Cu5Zn4Ga (P4/mmm, #123), on the lattice of Cu5Zn4Sn; r2SCAN; density of states N(E) averaged over approximately EF ± 0.2 eV: 0.247 states/eV per atom
Zr2NbSi2 (P4/mbm); r2SCAN; density of states N(E) averaged over approximately EF ± 0.2 eV: 0.387 states/eV per atom
BaRhPb3 (I4mm, #107); BEEF-vdW; density of states N(E) averaged over approximately EF ± 0.2 eV: 0.516 states/eV per atom
MnTe3 (P21/m, #11); HSE06; density of states N(E) averaged over approximately EF ± 0.2 eV: 0.369 states/eV per atom; spin polarization near the Fermi level: 48.63 %; largest single-site spin moment (m_max): 3.825 Bohr magnetons
PtIr2Ge4 (R-3m, #166); PBEsol; density of states N(E) averaged over approximately EF ± 0.2 eV: 0.355 states/eV per atom
Zr3Te2 (I4/mmm, #139), +1.5% biaxial strain in the (001) plane; MS-PBEl; density of states N(E) averaged over approximately EF ± 0.2 eV: 0.498 states/eV per atom
Co2PtAl3 (Cmmm, #65); PBEsol; density of states N(E) averaged over approximately EF ± 0.2 eV: 0.390 states/eV per atom; Hill-averaged shear modulus GH: 100.1 GPa; Hill-averaged Young's modulus: 256.6 GPa; ν (Hill average): 0.282; longitudinal sound speed in the polycrystalline material: 6.105 km s⁻¹; aggregate shear-wave velocity VS: 3.366 km s⁻¹
ZrMo5 (Cmmm, #65); HSE06; density of states N(E) averaged over approximately EF ± 0.2 eV: 0.372 states/eV per atom; Hill-averaged shear modulus GH: 105.6 GPa; Hill-averaged Young's modulus: 276.3 GPa; ν (Hill average): 0.309; longitudinal sound speed in the polycrystalline material: 6.256 km s⁻¹; aggregate shear-wave velocity VS: 3.291 km s⁻¹
YbAu3B2 (P6/mmm, #191), on the lattice of YbRh3B2; MS2; density of states N(E) averaged over approximately EF ± 0.2 eV: 0.366 states/eV per atom
TiZr7 (Immm, #71); r2SCAN; density of states N(E) averaged over approximately EF ± 0.2 eV: 1.036 states/eV per atom
Nb6MoRu (Pmmm, #47); PBEsol; density of states N(E) averaged over approximately EF ± 0.2 eV: 0.663 states/eV per atom
Fe2WCSn (P4/mmm, #123); PBEsol; density of states N(E) averaged over approximately EF ± 0.2 eV: 0.645 states/eV per atom; spin polarization near the Fermi level: -40.27 %; largest single-site spin moment (m_max): 1.783 Bohr magnetons; local orbital moment on the most magnetic species: 0.072 Bohr magnetons
CaNiSi3 (Cmmm); optB86b-vdW; density of states N(E) averaged over approximately EF ± 0.2 eV: 0.323 states/eV per atom
Fe2AuPdNi4 (P4/mmm, #123); BEEF-vdW; density of states N(E) averaged over approximately EF ± 0.2 eV: 0.987 states/eV per atom; spin polarization near the Fermi level: -70.07 %; largest single-site spin moment (m_max): 3.028 Bohr magnetons; magnetocrystalline anisotropy K per atom (K > 0 for an easy axis): -0.045 meV atom⁻¹; magnetocrystalline anisotropy energy density (positive for an easy axis): -0.600 MJ/m³; local orbital moment on the most magnetic species: 0.062 Bohr magnetons
Cu3SbS4 (P-43m); r2SCAN; density of states N(E) averaged over approximately EF ± 0.2 eV: 0.221 states/eV per atom
Ti2Cr (I4/mmm, #139), +1.5% biaxial strain in the (001) plane; r2SCAN; density of states N(E) averaged over approximately EF ± 0.2 eV: 1.603 states/eV per atom; ⟨vF⟩: 2.499 10⁵ m/s; energy relative to the unstrained structure: 4.383 meV atom⁻¹; average of the two in-plane principal stresses (tension taken as positive): 3.421 GPa
TaAg3 (Pm-3m); rev-vdW-DF2; density of states N(E) averaged over approximately EF ± 0.2 eV: 1.846 states/eV per atom; ⟨vF⟩: 2.170 10⁵ m/s
In2BiSb (P21/m), -0.75% biaxial strain in the (100) plane; MS-PBEl (remark: doubtful); density of states N(E) averaged over approximately EF ± 0.2 eV: 0.268 states/eV per atom
AlB2-type TaB2 (P6/mmm), +3% biaxial strain in the (10-10) plane, other dimensions held; PBEsol; density of states N(E) averaged over approximately EF ± 0.2 eV: 0.366 states/eV per atom; ⟨vF⟩: 8.172 10⁵ m/s; energy relative to the unstrained structure: 35.60 meV atom⁻¹; average of the two in-plane principal stresses (tension taken as positive): 19.66 GPa
Sr2ScRuO6 (C2/m, #12); AM05; density of states N(E) averaged over approximately EF ± 0.2 eV: 0.322 states/eV per atom; spin polarization near the Fermi level: 32.85 %; largest single-site spin moment (m_max): 1.671 Bohr magnetons [measured: Sr2ScRuO6 (P21/c): ordered moment 1.97 μB (for Ru, 3 K, neutron powder diffraction)]
PdAu3Ga6 (P3m1), at 8 GPa; LDA; density of states N(E) averaged over approximately EF ± 0.2 eV: 0.289 states/eV per atom
Zr3In2Ga (P4/mmm, #123), -2.25% uniaxial strain along [100]; r2SCAN; density of states N(E) averaged over approximately EF ± 0.2 eV: 0.640 states/eV per atom; energy relative to the unstrained structure: 5.251 meV atom⁻¹; uniaxial tensile stress (negative in compression): -3.376 GPa
SnWS2Se2 (C2/m, #12); rVV10; density of states N(E) averaged over approximately EF ± 0.2 eV: 0.434 states/eV per atom
YMn2B2 (I4/mmm, #139); HSE06; density of states N(E) averaged over approximately EF ± 0.2 eV: 0.315 states/eV per atom; spin polarization near the Fermi level: -5.25 %; largest single-site spin moment (m_max): 2.791 Bohr magnetons
ZrHf4Co (P4/mmm, #123), +2.4% uniaxial strain along [001], other dimensions held; PBEsol; density of states N(E) averaged over approximately EF ± 0.2 eV: 1.087 states/eV per atom; energy relative to the unstrained structure: 5.306 meV atom⁻¹; uniaxial tensile stress (negative in compression): 3.386 GPa
SrLaRu2Ge2 (P4mm, #99); HSE06; density of states N(E) averaged over approximately EF ± 0.2 eV: 0.583 states/eV per atom
MgPd5Al4 (P4/mmm, #123); HSE06; density of states N(E) averaged over approximately EF ± 0.2 eV: 0.269 states/eV per atom
Nb7Mo (P4/mmm, #123), +1.5% biaxial strain in the (110) plane, other dimensions held; r2SCAN; density of states N(E) averaged over approximately EF ± 0.2 eV: 1.325 states/eV per atom; average of the two in-plane principal stresses (tension taken as positive): 5.352 GPa
B2 TiRu (Pm-3m), +1.5% uniaxial strain along [111], other dimensions held; r2SCAN; density of states N(E) averaged over approximately EF ± 0.2 eV: 0.222 states/eV per atom; ⟨vF⟩: 7.311 10⁵ m/s; energy relative to the unstrained structure: 2.927 meV atom⁻¹; uniaxial tensile stress (negative in compression): 5.000 GPa
TiCo4Pt (F-43m, #216); PBEsol; density of states N(E) averaged over approximately EF ± 0.2 eV: 1.515 states/eV per atom; spin polarization near the Fermi level: -70.73 %; Hill-averaged shear modulus GH: 88.49 GPa; Hill-averaged Young's modulus: 235.2 GPa; elastic stiffness constant C11: 338.9 GPa; elastic stiffness constant C12: 173.8 GPa
Al (Im-3m), at 5 GPa; HSEsol; density of states N(E) averaged over approximately EF ± 0.2 eV: 0.343 states/eV per atom; ⟨vF⟩: 18.34 10⁵ m/s
ReSSe (Cm, #8); rev-vdW-DF2; density of states N(E) averaged over approximately EF ± 0.2 eV: 0.256 states/eV per atom